{"formula": "orthorhombic Ge5Si", "sg": "#44", "case": "+0.5% biaxial strain parallel to (001)", "xc": "r2SCAN0", "theoretical smallest direct gap [eV]": 2.010}
{"formula": "HgZn3Se2Te2", "sg": "Pmm2", "case": "+1% uniaxial strain along [100]", "xc": "PBEsol+D3(BJ)", "theoretical smallest direct gap [eV]": 0.349}
{"formula": "monoclinic CuAsBr2I2", "sg": "#10", "case": "at 1.5 gigapascals", "xc": "LDA+U", "theoretical smallest direct gap [eV]": 0.286}
{"formula": "rock-salt CaTe", "sg": "Fm-3m", "xc": "GW (G0W0@PBE)", "theoretical smallest direct gap [eV]": 3.953}
{"formula": "AsSbSTe2", "case": "sheet, +1% biaxial strain in its plane", "xc": "PBE", "theoretical smallest direct gap [eV]": 0.941}
{"formula": "orthorhombic WSi2O6", "sg": "#21", "xc": "LDA", "theoretical smallest direct gap [eV]": 0.573}
{"formula": "Mg2SnSiN4", "sg": "I-4", "xc": "r²SCAN", "theoretical smallest direct gap [eV]": 2.956}
{"formula": "PbCdSeTe", "sg": "R3m", "case": "at 1.5 GPa", "xc": "HSE06", "theoretical smallest direct gap [eV]": 1.280}
{"formula": "La3AgGeS7", "sg": "P63", "case": "+2% biaxial strain in the (0001) plane, other dimensions held", "measured": "unstrained La3AgGeS7 (hexagonal, P63): band gap = 2.5 eV", "xc": "r²SCAN", "theoretical smallest direct gap [eV]": 2.451}
{"formula": "In3Se2S", "sg": "Cm", "xc": "HSE06@PBE", "theoretical smallest direct gap [eV]": 1.060}
{"formula": "monoclinic HgCd3Mg2Te6", "sg": "#8", "case": "+3% biaxial strain parallel to (100)", "xc": "r2SCAN+D3(BJ)", "theoretical smallest direct gap [eV]": 1.045}
{"formula": "monoclinic YScN2", "sg": "#12", "xc": "PW91", "remark": "doubtful: the gap is so narrow that the bands may be crossed or inverted", "theoretical smallest direct gap [eV]": 0.693}
{"formula": "rhombohedral Sn3SiO8", "sg": "#148", "case": "-3% biaxial strain parallel to (10-10)", "xc": "HSE06@PBE", "theoretical smallest direct gap [eV]": 3.030}
{"formula": "trigonal InBAlN3", "sg": "#156", "xc": "HSE06@PBE", "theoretical smallest direct gap [eV]": 1.405}
{"formula": "Ge3Si5", "sg": "Pmm2", "xc": "AM05", "theoretical smallest direct gap [eV]": 0.458}
{"formula": "tetragonal HfSi2N4", "sg": "#122", "case": "cell parameters taken from GeSi2N4", "xc": "r2SCAN0", "theoretical smallest direct gap [eV]": 5.282}
{"formula": "rhombohedral TiCdPAs", "sg": "#160", "case": "+2% biaxial strain parallel to (0001)", "xc": "r²SCAN", "theoretical smallest direct gap [eV]": 1.149}
{"formula": "HfO2", "sg": "P42/nmc", "case": "+3% biaxial strain in the (110) plane, other dimensions held", "measured": "unstrained HfO2 (phase not stated): smallest direct gap = 5.9 eV", "xc": "HSE06@PBE", "theoretical smallest direct gap [eV]": 6.456}
{"formula": "tetragonal WO3", "sg": "#129", "case": "under uniaxial strain of +2.25% in the [001] direction", "measured": "unstrained WO3 (P21/c): smallest direct gap = 3.5 eV (direct optical gap, photoelectrochemical)", "xc": "PW91", "theoretical smallest direct gap [eV]": 0.582}
{"formula": "luzonite-type Ga3InAs4", "case": "-1.2% biaxial strain parallel to (001)", "measured": "In0.25Ga0.75As (alloy, F-43m): band gap = 1.18 eV (film, strained on GaAs, optical measurement)", "xc": "GW (G0W0@PBE)", "theoretical smallest direct gap [eV]": 0.905}
{"formula": "Pb2SnTiO6", "sg": "I4mm", "xc": "HSE03", "theoretical smallest direct gap [eV]": 3.594}
{"formula": "As4S3Se3", "case": "ultrathin sheet", "xc": "HSE06@PBE", "theoretical smallest direct gap [eV]": 1.649}
{"formula": "BaHfN2", "sg": "R3m", "case": "-2.4% biaxial strain in the (0001) plane", "measured": "unstrained BaHfN2 (P4/nmm): smallest direct gap = 2.18 eV (298 K, diffuse reflectance)", "xc": "HSE06@PBE", "theoretical smallest direct gap [eV]": 3.206}
{"formula": "monoclinic GeSi3", "sg": "#11", "case": "at 1.5 gigapascals", "xc": "GFN1-xTB (tight binding)", "remark": "doubtful: the gap is so narrow that the bands may be crossed or inverted", "theoretical smallest direct gap [eV]": 0.058}
{"formula": "orthorhombic MgGeO2", "sg": "#36", "xc": "rev-vdW-DF2", "theoretical smallest direct gap [eV]": 2.397}
{"formula": "WMoS4", "sg": "P-6m2", "case": "-2.4% biaxial strain in the (0001) plane", "measured": "unstrained WMoS4 (alloy, P63/mmc): smallest direct gap = 1.92 eV (80 K, reflectance)", "xc": "HSE06@PBE", "theoretical smallest direct gap [eV]": 2.578}
{"formula": "orthorhombic HgCuAgI4", "sg": "#16", "xc": "PBE0", "theoretical smallest direct gap [eV]": 1.680}
{"formula": "wurtzite BN", "case": "+0.5% biaxial strain parallel to (10-10)", "measured": "BN (hexagonal layered, P63/mmc): smallest direct gap = 6.36 eV (film, 300 K, photocurrent excitation spectroscopy)", "xc": "GW (G0W0@PBE)", "theoretical smallest direct gap [eV]": 10.16}
{"formula": "cubic diamond (C)", "measured": "smallest direct gap = 7.4 eV (diamond, 298 K)", "xc": "GW (G0W0@PBE)", "theoretical smallest direct gap [eV]": 7.336}
{"formula": "monoclinic AlGaIn2N4", "sg": "#6", "xc": "HSE06@PBE", "theoretical smallest direct gap [eV]": 1.727}
{"formula": "PbHfO2S", "sg": "P4/mmm", "xc": "GLLB-SC", "theoretical smallest direct gap [eV]": 2.771}
{"formula": "SrCd2As2", "sg": "P-3m1", "xc": "HSE06", "theoretical smallest direct gap [eV]": 0.867}